Relaxed structures from a DFT study of W on Al's site in AlSb (F-43m)

They can include metastable forms, forms that only their symmetry keeps from distorting, and reference structures, such as a clean host or a free molecule. Many lattices were held, and may come from another functional.

A supercell with the defect (31 Al, 32 Sb and 1 W atoms, charge +1, net moment 2 μB), relaxed in r2SCAN:
64
Lattice="0 12.3673 0 -12.3673 0 0 0 0 12.3673" pbc="T T T"
Al -6.185 0.013 0.011
Al -3.108 3.118 0.032
Al -0.003 6.191 0.006
Al -9.256 9.266 0.034
Sb -10.831 1.538 1.537
Sb -7.729 4.626 1.543
Sb -4.64 7.73 1.548
Sb -1.538 10.817 1.536
Sb -4.646 1.559 1.557
Sb -1.551 4.659 1.555
Sb -10.816 7.72 1.551
Sb -7.721 10.832 1.557
Al -3.102 0.025 3.102
Al -6.185 3.103 3.106
Al -0.032 3.106 3.104
Al -9.266 6.176 3.09
Al -3.1 6.193 3.103
Al -12.337 9.261 3.111
Al -6.184 9.272 3.094
Al -9.267 12.347 3.115
Sb -7.729 1.55 4.642
Sb -10.814 4.63 4.629
Sb -7.732 7.729 4.637
Sb -1.547 7.733 4.642
Sb -4.631 10.813 4.631
Sb -1.552 1.548 4.65
Sb -4.646 4.653 4.65
Sb -10.828 10.828 4.657
Al -0.007 0.007 6.191
Al -9.27 3.098 6.184
Al -3.103 3.097 6.183
Al -12.364 6.177 6.179
Al -6.19 6.195 6.193
Al -9.277 9.27 6.182
Al -3.092 9.276 6.187
Al -6.18 12.361 6.18
Sb -10.817 1.549 7.72
Sb -4.639 1.547 7.73
Sb -7.732 4.644 7.733
Sb -1.546 4.628 7.725
Sb -10.821 7.729 7.729
Sb -4.638 7.734 7.734
Sb -7.726 10.808 7.725
Sb -1.549 10.825 7.73
Al -9.257 0.019 9.251
Al -12.334 3.111 9.264
Al -6.186 3.093 9.268
Al -9.273 6.192 9.276
Al -3.092 6.178 9.264
Al -6.18 9.278 9.281
Al -0.028 9.258 9.261
Al -3.107 12.349 9.27
Sb -7.721 1.541 10.814
Sb -1.538 1.551 10.836
Sb -4.636 4.634 10.809
Sb -10.822 4.658 10.827
Sb -7.729 7.734 10.823
Sb -1.551 7.715 10.817
Sb -10.822 10.822 10.823
Sb -4.651 10.833 10.833
Al -9.263 3.102 12.333
Al -3.111 9.258 12.337
Al -6.182 6.179 12.363
W 0.001 12.362 12.363

A supercell with the defect (107 Al, 108 Sb and 1 W atoms, charge +1, net moment 2 μB), relaxed in r2SCAN:
216
Lattice="0 18.5509 0 -18.5509 0 0 0 0 18.5509" pbc="T T T"
Al -12.354 -0.002 0
Al -6.199 0.009 0.004
Al -9.279 3.103 0.008
Al -3.109 3.111 0.032
Al -6.183 6.188 0.006
Al -0.001 6.197 0.001
Al -15.457 9.275 0
Al -9.275 9.275 0
Al -12.365 12.365 0.005
Al -0.001 12.352 0.001
Al -15.441 15.437 0.031
Al -9.274 15.457 -0.001
Sb -17.012 1.537 1.546
Sb -10.819 1.546 1.548
Sb -13.916 4.625 1.547
Sb -17.003 7.731 1.547
Sb -10.824 7.728 1.545
Sb -4.645 7.741 1.55
Sb -13.912 10.818 1.546
Sb -7.73 10.824 1.545
Sb -1.546 10.809 1.546
Sb -17.005 13.894 1.549
Sb -10.819 13.911 1.545
Sb -4.635 13.912 1.547
Sb -13.897 17 1.548
Sb -7.732 17.004 1.547
Sb -1.532 17.018 1.532
Sb -4.656 1.555 1.555
Sb -7.735 4.652 1.552
Sb -1.551 4.659 1.551
Al -9.274 0 3.094
Al -3.105 0.031 3.105
Al -12.363 3.088 3.092
Al -6.195 3.111 3.104
Al -0.032 3.111 3.109
Al -15.458 6.182 3.087
Al -9.28 6.195 3.1
Al -3.102 6.202 3.102
Al -18.548 9.274 3.095
Al -12.366 9.274 3.093
Al -6.19 9.283 3.097
Al -15.451 12.357 3.1
Al -9.274 12.366 3.092
Al -3.088 12.362 3.088
Al -18.523 15.445 3.107
Al -12.357 15.45 3.1
Al -6.186 15.458 3.087
Al -15.442 18.518 3.111
Sb -13.916 1.549 4.639
Sb -7.73 1.546 4.638
Sb -17.003 4.638 4.637
Sb -10.822 4.637 4.638
Sb -4.645 4.655 4.646
Sb -13.913 7.726 4.636
Sb -7.738 7.744 4.646
Sb -1.55 7.741 4.645
Sb -17.003 10.818 4.639
Sb -10.823 10.823 4.638
Sb -4.639 10.826 4.639
Sb -13.913 13.913 4.639
Sb -7.729 13.914 4.636
Sb -1.547 13.912 4.635
Sb -10.819 17.005 4.639
Sb -4.628 16.995 4.628
Sb -1.555 1.555 4.656
Sb -17.01 17.008 4.657
Al -6.175 0.002 6.175
Al -0.004 0.009 6.199
Al -15.462 3.092 6.189
Al -9.275 3.092 6.185
Al -3.104 3.111 6.195
Al -12.366 6.184 6.184
Al -6.192 6.199 6.192
Al -0.006 6.188 6.183
Al -15.456 9.273 6.184
Al -9.28 9.287 6.193
Al -3.097 9.283 6.19
Al -18.546 12.366 6.183
Al -12.366 12.368 6.185
Al -6.184 12.372 6.184
Al -15.454 15.454 6.191
Al -9.273 15.459 6.184
Al -3.087 15.458 6.186
Al -12.366 18.546 6.184
Sb -10.821 1.545 7.728
Sb -4.638 1.546 7.73
Sb -17.011 1.557 7.739
Sb -13.913 4.637 7.729
Sb -7.731 4.639 7.731
Sb -1.552 4.652 7.735
Sb -17.004 7.728 7.728
Sb -10.822 7.73 7.731
Sb -4.646 7.744 7.738
Sb -13.912 10.819 7.729
Sb -7.734 10.836 7.734
Sb -1.544 10.824 7.73
Sb -17.005 13.911 7.731
Sb -10.823 13.916 7.73
Sb -4.636 13.914 7.729
Sb -13.914 17.007 7.731
Sb -7.72 17.005 7.72
Sb -1.546 17.004 7.732
Al -15.46 0.004 9.274
Al -3.094 0 9.274
Al -12.365 3.092 9.274
Al -6.185 3.092 9.275
Al -0.008 3.103 9.279
Al -15.457 6.184 9.275
Al -9.276 6.185 9.276
Al -3.1 6.195 9.28
Al -12.367 9.275 9.276
Al -6.193 9.287 9.28
Al 0 9.275 9.275
Al -15.458 12.364 9.274
Al -9.28 12.374 9.28
Al -3.092 12.366 9.274
Al -12.367 15.46 9.276
Al -6.184 15.459 9.273
Al 0.001 15.457 9.274
Al -9.27 18.547 9.27
Sb -13.911 1.545 10.82
Sb -7.728 1.545 10.821
Sb -1.548 1.546 10.819
Sb -17.005 4.64 10.822
Sb -10.821 4.637 10.821
Sb -4.638 4.637 10.822
Sb -13.913 7.729 10.821
Sb -7.731 7.73 10.822
Sb -1.545 7.728 10.824
Sb -17.004 10.821 10.822
Sb -10.822 10.821 10.822
Sb -4.638 10.823 10.823
Sb -13.913 13.91 10.82
Sb -7.73 13.916 10.823
Sb -1.545 13.911 10.819
Sb -17.004 17.003 10.817
Sb -10.82 17.005 10.82
Sb -4.639 17.005 10.819
Al -12.365 0.002 12.364
Al 0 -0.002 12.354
Al -15.451 3.097 12.358
Al -9.274 3.092 12.365
Al -3.092 3.088 12.363
Al -18.549 6.182 12.37
Al -12.365 6.185 12.365
Al -6.184 6.184 12.366
Al -15.458 9.275 12.366
Al -9.276 9.275 12.367
Al -3.093 9.274 12.366
Al -12.367 12.366 12.367
Al -6.185 12.368 12.366
Al -0.005 12.365 12.365
Al -15.461 15.456 12.36
Al -9.276 15.46 12.367
Al -3.1 15.45 12.357
Al -6.184 18.546 12.366
Sb -16.999 1.54 13.897
Sb -10.819 1.545 13.911
Sb -4.639 1.549 13.916
Sb -13.912 4.638 13.912
Sb -7.729 4.637 13.913
Sb -1.547 4.625 13.916
Sb -17.006 7.73 13.912
Sb -10.821 7.729 13.913
Sb -4.636 7.726 13.913
Sb -13.913 10.82 13.913
Sb -7.729 10.819 13.912
Sb -1.546 10.818 13.912
Sb -17.002 13.911 13.913
Sb -10.82 13.91 13.913
Sb -4.639 13.913 13.913
Sb -13.908 16.99 13.908
Sb -7.731 17.007 13.914
Sb -1.548 17 13.897
Al -15.435 0.017 15.435
Al -18.518 3.101 15.445
Al -0.031 15.437 15.441
Al -3.111 18.518 15.442
Al -9.274 0.004 15.46
Al -12.358 3.097 15.451
Al -6.189 3.092 15.462
Al -15.452 6.192 15.452
Al -9.275 6.184 15.457
Al -3.087 6.182 15.458
Al -12.366 9.275 15.458
Al -6.184 9.273 15.456
Al 0 9.275 15.457
Al -15.459 12.362 15.459
Al -9.274 12.364 15.457
Al -3.1 12.357 15.451
Al -12.36 15.456 15.461
Al -6.191 15.455 15.454
Sb -13.897 1.54 16.999
Sb -1.546 1.537 17.012
Sb -7.739 1.557 17.011
Sb -10.822 4.64 17.005
Sb -4.637 4.638 17.003
Sb -17.005 4.654 17.005
Sb -13.912 7.73 17.006
Sb -7.728 7.728 17.004
Sb -1.547 7.731 17.003
Sb -17.004 10.818 17.004
Sb -10.822 10.821 17.004
Sb -4.639 10.818 17.004
Sb -13.913 13.911 17.002
Sb -7.731 13.911 17.005
Sb -1.549 13.894 17.005
Sb -17.005 17.001 17.005
Sb -10.817 17.003 17.004
Sb -4.657 17.008 17.01
W -18.541 0.001 18.541
Al -15.445 3.101 18.518
Al -12.37 6.182 18.549
Al -3.095 9.274 18.548
Al -6.183 12.366 18.545
Al -3.107 15.445 18.523

A supercell with the defect (31 Al, 32 Sb and 1 W atoms, charge +1, net moment 2 μB), relaxed in HSE06 with r2SCAN's correction to the forces for the k-mesh:
64
Lattice="0 12.3073 0 -12.3073 0 0 0 0 12.3073" pbc="T T T"
Al -6.154 0.002 0.002
W 0 0 0.007
Al -3.088 3.091 0.028
Al -0.002 6.155 -0.001
Al -9.213 9.214 0.026
Sb -10.773 1.545 1.536
Sb -4.625 1.541 1.54
Sb -7.688 4.621 1.545
Sb -1.541 4.628 1.542
Sb -10.767 7.681 1.537
Sb -4.618 7.698 1.545
Sb -7.683 10.768 1.541
Sb -1.533 10.767 1.544
Al -3.092 0.028 3.093
Al -6.153 3.083 3.081
Al -0.029 3.099 3.097
Al -9.226 6.156 3.082
Al -3.085 6.156 3.08
Al -12.277 9.209 3.097
Al -6.155 9.23 3.085
Al -9.22 12.279 3.089
Sb -7.697 1.542 4.608
Sb -1.541 1.542 4.626
Sb -10.765 4.62 4.619
Sb -4.62 4.62 4.62
Sb -7.695 7.695 4.623
Sb -1.545 7.689 4.616
Sb -10.769 10.768 4.628
Sb -4.616 10.769 4.617
Al -9.229 3.077 6.149
Al -6.154 0.007 6.153
Al -0.004 -0.001 6.153
Al -3.079 3.085 6.156
Al -6.162 6.152 6.155
Al 0 6.157 6.159
Al -9.225 9.234 6.161
Al -3.084 9.225 6.151
Sb -10.769 1.536 7.68
Sb -4.614 1.547 7.695
Sb -7.694 4.608 7.691
Sb -1.54 4.613 7.699
Sb -10.766 7.699 7.697
Sb -4.62 7.686 7.688
Sb -7.688 10.772 7.697
Sb -1.544 10.766 7.682
Al -9.213 0.031 9.216
Al -12.274 3.092 9.216
Al -6.15 3.083 9.231
Al -9.227 6.154 9.223
Al -3.08 6.154 9.225
Al -6.151 9.228 9.226
Al -0.03 9.218 9.218
Al -3.094 12.279 9.214
Sb -7.682 1.542 10.772
Sb -1.532 1.531 10.772
Sb -10.767 4.628 10.77
Sb -4.609 4.616 10.768
Sb -7.693 7.693 10.761
Sb -1.543 7.684 10.769
Sb -10.772 10.776 10.775
Sb -4.627 10.77 10.771
Al -9.21 3.1 12.282
Al -6.151 6.158 12.305
Al -3.093 9.218 12.283

A supercell with the defect (31 Al, 32 Sb and 1 W atoms, charge +1, net moment 2 μB), relaxed in PBEsol with r2SCAN's correction to the forces for the k-mesh:
64
Lattice="0 12.3379 0 -12.3379 0 0 0 0 12.3379" pbc="T T T"
Al -6.172 0.005 0
Al -3.092 3.097 0.038
Al -6.17 6.173 0.008
Al -9.238 9.247 0.037
W -0.002 12.335 0.006
Sb -10.817 1.53 1.521
Sb -4.634 1.536 1.548
Sb -7.71 4.61 1.542
Sb -1.544 4.65 1.549
Sb -10.793 7.692 1.539
Sb -4.63 7.728 1.55
Sb -1.519 10.799 1.519
Sb -7.703 10.809 1.552
Al -3.101 0.006 3.095
Al -6.158 3.09 3.092
Al -0.03 3.1 3.097
Al -9.256 6.148 3.082
Al -3.086 6.189 3.091
Al -12.297 9.239 3.1
Al -6.177 9.255 3.096
Al -9.239 12.331 3.101
Sb -1.547 1.532 4.624
Sb -7.708 1.559 4.632
Sb -10.799 4.621 4.636
Sb -4.625 4.644 4.628
Sb -7.721 7.698 4.618
Sb -1.542 7.727 4.633
Sb -10.789 10.805 4.638
Sb -4.63 10.788 4.639
Al -6.171 0.006 6.177
Al -0.003 0.002 6.165
Al -9.249 3.092 6.178
Al -3.087 3.086 6.156
Al -6.178 6.17 6.167
Al -0.003 6.173 6.176
Al -9.251 9.245 6.162
Al -3.089 9.251 6.183
Sb -10.791 1.532 7.699
Sb -4.629 1.563 7.713
Sb -7.715 4.638 7.719
Sb -1.543 4.609 7.71
Sb -10.798 7.725 7.718
Sb -4.628 7.695 7.711
Sb -7.708 10.776 7.708
Sb -1.549 10.812 7.707
Al -9.24 0.007 9.233
Al -12.299 3.095 9.24
Al -3.09 6.148 9.247
Al -0.035 9.251 9.243
Al -3.098 12.335 9.243
Al -6.173 3.096 9.257
Al -9.249 6.189 9.255
Al -6.157 9.248 9.252
Sb -7.706 1.532 10.784
Sb -1.515 1.532 10.823
Sb -10.793 4.648 10.794
Sb -4.626 4.621 10.808
Sb -7.707 7.726 10.801
Sb -1.552 7.697 10.784
Sb -10.817 10.812 10.821
Sb -4.635 10.811 10.793
Al -9.24 3.093 12.299
Al -0.006 6.174 12.331
Al -3.103 9.24 12.3
